Computed values

With HSEsol, we obtain for GeF2 (P212121) a calculated bandgap energy of 5.14 eV.
With r2SCAN+rVV10, we obtain for cubic BAs (F-43m) a calculated bandgap energy of 1.33 eV. Experimentally, it has a band gap of 1.82 eV (zincblende).
Calculations on BeCd2HgTe4 (Pm) (+1.5% biaxial strain in the (010) plane) with r2SCAN+D4 yield a calculated bandgap energy of 0.82 eV.
With r2SCAN, we obtain for KZnP (P63/mmc) (+2% biaxial strain in the (0001) plane, other dimensions held) a calculated bandgap energy of 1.31 eV.
Calculations on Ti2N2ClBr (Pmm2) (-0.75% biaxial strain in the (001) plane) with HSE06 yield a calculated bandgap energy of 1.58 eV.
With GFN1-xTB (tight binding), we obtain for a two-dimensional structure of ZrSe2 (+3% uniaxial strain in its plane, at right angles to a shortest lattice vector) a calculated bandgap energy of 0.62 eV.
Calculations on PbS (Cmcm) (on the lattice of SnS) with LDA yield a calculated bandgap energy of 0.45 eV. Experimentally, unstrained PbS (Fm-3m) has a band gap of 0.4 eV (bulk).
Calculations on YBiSbO4Br (I4/mmm) (+1.5% biaxial strain in the (001) plane) with HSE06@PBE yield a calculated bandgap energy of 1.66 eV.
Calculations on Na2Li2OSe (R-3m) (on the lattice of Na2Li2OTe) with r2SCAN+D3(BJ) yield a calculated bandgap energy of 1.69 eV.
With PBEsol, we obtain for In3GaAs4 (Pmm2) (-1% biaxial strain in the (001) plane) a calculated bandgap energy of 0.00 eV. Experimentally, unstrained In3GaAs4 (alloy, F-43m) has a band gap of 0.57 eV (13 K, photoluminescence).
With WC, we obtain for LaNbO4 (P2/c) a calculated bandgap energy of 3.31 eV. Experiment gives LaNbO4 (monoclinic fergusonite, C2/c) a band gap of 4.35 eV (powder, UV-vis diffuse reflectance).
With HSE06@PBE, we obtain for CSi2N4 (P21/m) (+2% uniaxial strain along [010]) a calculated bandgap energy of 3.24 eV.
With r2SCAN, we obtain for In2Ga5P7 (R3m) (+4.5% uniaxial strain along [1-100], other dimensions held) a calculated bandgap energy of 1.01 eV.
With HSE06, we obtain for Ba4Y2ScGaSe10 (Cm) a calculated bandgap energy of 2.01 eV.
With HSE06@PBE, we obtain for a sheet of HfZrN2Cl2 a calculated bandgap energy of 3.38 eV.
Calculations on LuTaO4 (P21/c) with PBE yield a calculated bandgap energy of 3.76 eV.
Calculations on HfPtS2Se2 (P2/m) with HSE06@PBE yield a calculated bandgap energy of 0.93 eV.
Calculations on CoRuCuAl (I-4m2) (on the lattice of CoNiCuAl) with PBEsol yield a calculated bandgap energy of 0.00 eV.
With PBE, we obtain for Sn5Bi (R-3m) (on the lattice of In5Bi) a calculated bandgap energy of 0.00 eV.
With HSE06@PBE, we obtain for Zn2SnGeO6 (R3) (+1.5% biaxial strain in the (0001) plane, other dimensions held) a calculated bandgap energy of 2.63 eV.
With r2SCAN, we obtain for T-YNbO4 (at 5 GPa) a calculated bandgap energy of 4.33 eV. Experiment gives YNbO4 (monoclinic fergusonite, C2/c) at ambient pressure a band gap of 4.55 eV (powder, UV-vis diffuse reflectance).
With HSEsol, we obtain for Al2AgCuCl8 (P-4) a calculated bandgap energy of 4.26 eV.
With PBE, we obtain for CsCrP2Te7 (C2) (+2% uniaxial strain along [100], other dimensions held) a calculated bandgap energy of 0.21 eV.
With LDA, we obtain for 10H-ZnS (P63mc) (started as P63mc) a calculated bandgap energy of 1.90 eV. As measured, ZnS (sphalerite, F-43m) has a band gap of 3.6 eV (at Γ).
With LDA, we obtain for InAl3N3As (P3m1) (on the lattice of InGa3N3As) a calculated bandgap energy of 0.00 eV.
With PBE0@PBE, we obtain for InGa3Al2N6 (P3m1) (+0.75% biaxial strain in the (0001) plane) a calculated bandgap energy of 2.86 eV.
Calculations on PbZrO3 (Amm2) (+2% uniaxial strain along [010]) with HSE06@PBE yield a calculated bandgap energy of 3.66 eV.
Calculations on NbAg (Cmmm) with LDA (VWN) yield a calculated bandgap energy of 0.00 eV.
With HSEsol, we obtain for Lu2Ge2O5 (P-3m1) a calculated bandgap energy of 1.46 eV.
With LDA, we obtain for HfSn2S6 (C2/m) (at 3 GPa) a calculated bandgap energy of 0.00 eV.
With r2SCAN, we obtain for Sr2TiGeO6 (Fm-3m) (on the lattice of Sr2HfGeO6) a calculated bandgap energy of 2.91 eV.
Calculations on SiPCl (P1) (+0.8% uniaxial strain along [001]) with PBE+D3(BJ) (remark: doubtful: it relaxed to a cell whose proportions differ from the given one's by over 8%) yield a calculated bandgap energy of 0.65 eV.